First-principles data

orthorhombic InCsCl2 [Cmcm, No. 63] was studied in optB88-vdW, where its calculated minimum direct energy gap equals 1.961 eV.
trigonal CdSiNSb [P3m1, No. 156] (+1.5% strain along the [1-100] axis, no transverse cell relaxation) was studied in GGA-PBE, where its lowest ω_opt(Γ) (< 0 if imaginary) equals 65.39 cm⁻¹.
Within GGA-PBEsol, tetragonal ordered Zr0.5Ti0.5O2 [I41/a, No. 88] (remark: without LO-TO splitting) is found to have a highest Γ-point phonon frequency of 760 cm⁻¹. Experiment gives Zr0.5Ti0.5O2 (alloy, Pbcn) a highest zone-centre phonon of 799 cm⁻¹ (Raman spectroscopy).
cubic perovskite LAO (-3% [111] uniaxial strain) was studied in PET-OMAD-S (machine-learned potential), where its total energy per atom referenced to zero strain equals 12.98 meV/atom and its axial stress under uniaxial loading (tensile positive) equals -12.79 GPa.